Calculated properties

crystal; symmetry; system; method; remark; result; experimental value
vanadium(IV) sulfide (VS2); P42/mnm; shear strain of +3.38% between the [001] and [110] directions; rSCAN; -; DOS within ~0.2 eV of EF 0.831 states/eV per atom; -
In3AsSb2; Cm; uniaxially strained by -0.8% along [010]; HSE06; -; DOS within ~0.2 eV of EF 0.340 states/eV per atom; -
niobium(II) oxide (NbO); P-6m2; -; HSE06; -; "DOS within ~0.2 eV of EF 0.356 states/eV per atom; average vF 8.275 10⁵ m/s"; -
Ta4W; I4/m; -; r2SCAN; -; DOS within ~0.2 eV of EF 0.998 states/eV per atom; -
Mn2AlB2 MAB phase; Cmmm; -1.2% biaxial strain in the (100) plane; optB88-vdW; -; "DOS within ~0.2 eV of EF 0.541 states/eV per atom; spin polarisation in the vicinity of the Fermi level 6.69 %; maximum atom-resolved spin moment 0.230 Bohr magnetons"; unstrained Mn2AlB2 (Cmmm): ordered moment 0.71 μB (for Mn, 1.6 K, neutron powder diffraction)
Ta3Rh5; Cmmm; (010) plane strained biaxially by +2.4%, remaining dimensions unchanged; PBEsol; -; "DOS within ~0.2 eV of EF 0.868 states/eV per atom; strain-induced change in total energy 29.96 meV per atom; mean in-plane normal stress in the tension-positive convention 12.84 GPa"; -
Hf2Co6B; Fm-3m; +1.5% equibiaxial strain in (001); r2SCAN-L; -; "DOS within ~0.2 eV of EF 0.372 states/eV per atom; spin polarisation in the vicinity of the Fermi level -72.90 %; maximum atom-resolved spin moment 0.642 Bohr magnetons"; -
θ-Al2Cu; -; -2.25% [100] uniaxial strain, lateral dimensions fixed; OFR2; -; DOS within ~0.2 eV of EF 0.333 states/eV per atom; -
CoCu3; Cmmm; -; HSE06; -; "DOS within ~0.2 eV of EF 0.156 states/eV per atom; spin polarisation in the vicinity of the Fermi level 30.84 %; maximum atom-resolved spin moment 2.185 Bohr magnetons"; -
Si2C3; Imma; +0.8% equibiaxial strain in (010); optB88-vdW; doubtful: the k-mesh, or the interpolation on it, may be too coarse; DOS within ~0.2 eV of EF 0.215 states/eV per atom; -
TiPt2Al; P4/mmm; -1% equibiaxial strain in (001); WC; -; "DOS within ~0.2 eV of EF 0.641 states/eV per atom; average vF 3.793 10⁵ m/s"; -
cobalt monoboride (CoB); Pnma; -; AM05; -; DOS within ~0.2 eV of EF 0.209 states/eV per atom; -
NbVRu3Ge2; R3m; -; AM05; -; DOS within ~0.2 eV of EF 0.112 states/eV per atom; -
NiSi; Pmmn; -; WC; -; "DOS within ~0.2 eV of EF 0.279 states/eV per atom; average vF 5.868 10⁵ m/s"; -
Pd5Ag2Te; I4mm; +2.4% uniaxial strain along [001], other dimensions held; rSCAN; -; DOS within ~0.2 eV of EF 0.429 states/eV per atom; -
PbHg2ZnTe4; R3m; -; HSE06; -; DOS within ~0.2 eV of EF 0.264 states/eV per atom; -
ordered IrGa0.2Al0.8; P4/mmm; fixed Co5GaAl4 cell; LDA; -; DOS within ~0.2 eV of EF 0.224 states/eV per atom; -
CoPtAl2; P21; uniaxially strained by +1.5% along [100]; LDA; -; "DOS within ~0.2 eV of EF 0.759 states/eV per atom; maximum atom-resolved spin moment 0.000 Bohr magnetons"; -
MoPt3Cu2; P4/mmm; +0.5% equibiaxial strain in (001); PBEsol+SOC; -; DOS within ~0.2 eV of EF 0.670 states/eV per atom; -
Pt2NiSi2; P3m1; -; LAK; -; DOS within ~0.2 eV of EF 0.596 states/eV per atom; -
CaAgGa3; I-4m2; -; PBEsol; -; "DOS within ~0.2 eV of EF 0.344 states/eV per atom; arithmetic mean of the Voigt and Reuss shear moduli 27.51 GPa; aggregate Young's modulus Y (VRH) 72.53 GPa; single-crystal elastic constant C11 99.05 GPa; single-crystal elastic constant C12 32.42 GPa; single-crystal elastic constant C13 58.36 GPa"; -
Ni3Fe; Pmmn; (001) plane strained biaxially by -3%, remaining dimensions unchanged; HSE06; -; "DOS within ~0.2 eV of EF 0.290 states/eV per atom; spin polarisation in the vicinity of the Fermi level -30.73 %; maximum atom-resolved spin moment 3.322 Bohr magnetons"; unstrained Ni3Fe (Cu3Au type, Pm-3m): ordered moment 2.97 μB (for Fe, ordered, neutron diffraction)
W2Co3Ni3; R32; -; WC; -; DOS within ~0.2 eV of EF 0.751 states/eV per atom; -
CaGa; Pnma; -; PBEsol; -; "DOS within ~0.2 eV of EF 0.647 states/eV per atom; arithmetic mean of the Voigt and Reuss shear moduli 25.79 GPa; aggregate Young's modulus Y (VRH) 63.90 GPa; isotropic Poisson ratio (VRH) 0.239; vL (polycrystal) 4.590 km s⁻¹; isotropic aggregate VS 2.688 km s⁻¹"; -
tantalum(IV) selenide (TaSe2); R3m; at 6 GPa; vdW-DF-C09; -; "DOS within ~0.2 eV of EF 0.781 states/eV per atom; average vF 2.922 10⁵ m/s; arithmetic mean of the Voigt and Reuss shear moduli 49.18 GPa; aggregate Young's modulus Y (VRH) 125.7 GPa; single-crystal elastic constant C11 199.8 GPa; single-crystal elastic constant C12 67.56 GPa"; -
ScZr2In3; Cmmm; -1.2% equibiaxial strain in (010); PBEsol; -; "DOS within ~0.2 eV of EF 0.779 states/eV per atom; strain-induced change in total energy 3.088 meV per atom; mean in-plane normal stress in the tension-positive convention -1.909 GPa"; -
Rh2Ag; P-3m1; fixed Rh2Pd cell; PBEsol+SOC; -; DOS within ~0.2 eV of EF 1.105 states/eV per atom; -
cubic perovskite LaCuO3; -; -; WC; -; DOS within ~0.2 eV of EF 0.223 states/eV per atom; -
ordered MnSn0.5Ge0.5; I4mm; (001) plane strained biaxially by +3%, remaining dimensions unchanged; HSE06; -; "DOS within ~0.2 eV of EF 0.211 states/eV per atom; average vF 2.299 10⁵ m/s; strain-induced change in total energy 22.47 meV per atom; mean in-plane normal stress in the tension-positive convention 7.893 GPa"; -
ZrIr2Pt; P4/mmm; -; vdW-DF-cx; -; "DOS within ~0.2 eV of EF 0.483 states/eV per atom; average vF 5.808 10⁵ m/s; arithmetic mean of the Voigt and Reuss shear moduli 160.0 GPa; aggregate Young's modulus Y (VRH) 404.2 GPa; single-crystal elastic constant C11 447.3 GPa; single-crystal elastic constant C12 195.6 GPa"; -
NdRu2AsP; I4mm; fixed LaRu2AsP cell; LDA+U+SOC; -; "DOS within ~0.2 eV of EF 0.499 states/eV per atom; maximum atom-resolved spin moment 2.810 Bohr magnetons; maximum absolute local orbital moment 3.706 Bohr magnetons"; -
ordered Si0.5Sn0.5; P-4m2; -; PBEsol; -; "DOS within ~0.2 eV of EF 0.071 states/eV per atom; arithmetic mean of the Voigt and Reuss shear moduli 34.33 GPa; aggregate Young's modulus Y (VRH) 86.81 GPa; single-crystal elastic constant C11 109.2 GPa; single-crystal elastic constant C12 31.11 GPa; single-crystal elastic constant C13 43.71 GPa"; -